Sr₂TiNbO₆ in P4/mmm, #123, biaxial ε_∥ = +0.8%, (100) plane by CHGNet 0.3.0 (machine-learned potential) => atomic volume 13 A^3/atom
ordered Mg₀.₅Zn₀.₅In₂O₄ in F4̄3m, #216 by r2SCAN meta-GGA => atomic volume 13 A^3/atom
dimolybdenum carbide in Pbcn, #60, biaxial ε_∥ = +1%, (001) plane by r2SCAN meta-GGA => atomic volume 13 A^3/atom
Mn3SeTe2 in P-3m1 by DFT (PBEsol) => atomic volume 20 A^3/atom
ordered LiTa₀.₅Nb₀.₅O₃ in C2, #5, biaxial ε_∥ = +1.5%, (001) plane by DFT (PBE) => atomic volume 13 A^3/atom
HfTaC₂ in P4/mmm, #123 by r2SCAN meta-GGA => atomic volume 12 A^3/atom
BaSrTi2O6 in Amm2, -2.4% biaxial strain in the (001) plane by r2SCAN meta-GGA => atomic volume 12 A^3/atom
ordered Rb₀.₅Li₀.₅CdCl₃ in P4/mmm, #123, pressurized to 3 GPa by PW91 => atomic volume 26 A^3/atom
CuNi in P4/mmm, #123 by WC => atomic volume 11 A^3/atom
lime (CaO) by DFT (PBE) => atomic volume 14 A^3/atom; vs expt.: volume 13.95 Å³/atom (298 K, diffraction)
PdNiSi₂ in Pmc2₁, #26, biaxial ε_∥ = -1%, (100) plane by DFT (PBE) => atomic volume 14 A^3/atom
W₃GeSi₅ in Fmm2, #42, [001] axis strained uniaxially by -3% by r2SCAN meta-GGA => atomic volume 13 A^3/atom
body-centered cubic silver by DFT-LDA => atomic volume 16 A^3/atom; vs expt.: Ag (Fm-3m): volume 17.05 Å³/atom (293 K, diffraction)
ordered In₀.₂₅Ga₀.₅Al₀.₂₅As in Pm, #6, [010] axis strained uniaxially by +0.8% by PET-MAD-S 1.6 (machine-learned potential) => atomic volume 24 A^3/atom
Rb6SbPTe8 in Amm2 by DFT (PBE) => atomic volume 45 A^3/atom
ordered In₀.₅Ga₀.₅N in R3m, #160 by GFN1-xTB (tight binding) => atomic volume 15 A^3/atom
InSbSeTe₂ in R3m, #160 by PBE+D3(BJ) => atomic volume 29 A^3/atom
YTiZr₂ in P3m1, #156 by DFT (PBE) => atomic volume 24 A^3/atom
ordered Ge₀.₃₇₅Si₀.₆₂₅ in Pmm2, #25, biaxial ε_∥ = +3%, (001) plane by Tersoff (force field) => atomic volume 22 A^3/atom
Hf₂WS₃Te₃ in Cm, #8 by vdW-DF => atomic volume 27 A^3/atom
NbWMo in P3m1, #156, biaxial ε_∥ = -1%, (0001) plane by SCAN => atomic volume 16 A^3/atom
SnSi2 in Cm by PET-MAD-S 1.6 (machine-learned potential) => atomic volume 25 A^3/atom
ordered W₀.₅Mo₀.₅O₃ in P4mm, #99 by PBE+U => atomic volume 14 A^3/atom
ordered W₀.₅Mo₀.₅STe in Cm, #8, biaxial ε_∥ = +1.5%, (100) plane by DFT-LDA => atomic volume 21 A^3/atom
gamma-indium(III) selenide by DFT (PBEsol) => atomic volume 29 A^3/atom; vs expt.: volume 28.22 Å³/atom (diffraction)
ordered CuAl₀.₅In₀.₅Te₂ in I4̄, #82 by DFT (PBEsol) => atomic volume 28 A^3/atom
ordered Mg₂Zr₀.₅Ti₀.₅O₄ in C2/m, #12, [001] axis strained uniaxially by +3% by MACE-MPA-0+D3(BJ) (machine-learned potential) => atomic volume 12 A^3/atom
ordered Hf₀.₇₅Zr₀.₂₅O₂ in P1̄, #2, P1̄ ordering, 46% unlike pairs by DFT (PBEsol) => atomic volume 11 A^3/atom
Ni₃Sn₂Sb₂ in C2/m, #12, biaxial ε_∥ = -1%, (100) plane by DFT (PBEsol) => atomic volume 18 A^3/atom
Al₄C₂Si in R3m, #160 by PET-OMat-S (machine-learned potential) => atomic volume 14 A^3/atom
cesium hexaiodostannate double perovskite by PBEsol+D3 => atomic volume 41 A^3/atom; vs expt.: volume 43.67 Å³/atom (293 K, diffraction)
MnFeCo₂Ni₄ in Pmm2, #25 by DFT (PBE) => atomic volume 11 A^3/atom